First-principles data

Within DFT-HSE06, a (1 1 1) slab of cuprite (Cu2O) (9.9 Å film) is found to have a calculated band gap of 1.84 eV. As measured, bulk Cu2O (cuprite, Pn-3m) has a band gap of 2.17 eV.

Within MACE-MPA-0 (machine-learned potential), a neutral Sc vacancy (18-fold site) in Sc3Au3Ga8 in C2/m (28-atom cell, from the pure elements) is found to have a defect formation energy of 2.17 eV.

S substituting for N (next to 2 Hf, 1 Ti and 3 Zr) in HfZr2TiN4 in P2/m (25% S) was studied in DFT-PBE, where its density of states within about 0.4 eV of the Fermi level equals 0.359 states/eV per atom.

3R-NbSe2 was studied in PBE+D3(BJ), where its lattice constant a equals 3.421 Å, its lattice constant c equals 18.60 Å, its density equals 6.626 g/cm³, its mean distance to the nearest neighbour equals 2.593 Å and its mean spacing of the layers equals 6.201 Å. Measurements on it find a = 3.45 Å (3R). Measurements on NbSe2 (P63/mmc) find a density of 6.3 g/cm³.